SnSe2 (P-3m1): theory against experiment

Band gap: calculated: HSE06 1.43 eV; PBE 0.69 eV | measured: 1.0 eV (1T layered hexagonal (trigonal), optical absorption)
Volume: calculated: HSE06 29.3 Å³/atom; PBE 30.32 Å³/atom | measured: 25.74 Å³/atom (diffraction); 25.64 Å³/atom (diffraction); 25.73 Å³/atom (diffraction)
Formation energy: calculated: PBE -0.342 eV/atom; HSE06 -0.393 eV/atom | measured: -121.34 kJ/mol, or -0.41919 eV/atom (formation enthalpy); -120 kJ/mol, or -0.43 eV/atom (formation enthalpy, 298 K, thermochemical tables); -124.7 kJ/mol, or -0.4308 eV/atom (formation enthalpy, 298 K)
Direct gap: calculated: PBE 1.08 eV; HSE06 1.86 eV | measured: 1.62 eV (smallest direct gap, CdI2 type (C6), direct transition, optical absorption); 1.97 eV (smallest direct gap, CdI2 type, single crystal, 77 K, allowed direct transitions, optical absorption edge)
Cohesive energy: calculated: PBE 3.15 eV/atom | measured: 3.03 eV per atom (heats of formation)
Density: calculated: HSE06 5.23 g/cm³; PBE 5.05 g/cm³ | measured: 6.01 g/cm³ (trigonal)